DFT results

DFT-r2SCAN predicts that Cu$_3$AgGa$_2$Al$_2$Te$_8$ (#5) has a volume of 28 Å³/atom.

SevenNet-l3i5 (machine-learned potential) gives Hf$_3$ZrC$_4$ (#123) a volume of 13 Å³/atom.

When CaF2 (Fm-3m) is measured, the volume is 13.50 Å³/atom (100 K, diffraction). DFT-HSE06 predicts that alpha-CaF$_2$ has a volume of 14 Å³/atom.

Measurements on AgInO2 (R-3m) find a volume of 14.63 Å³/atom (diffraction). MACE-MPA-0 (machine-learned potential) gives delafossite AgInO$_2$ (#166) a volume of 16 Å³/atom.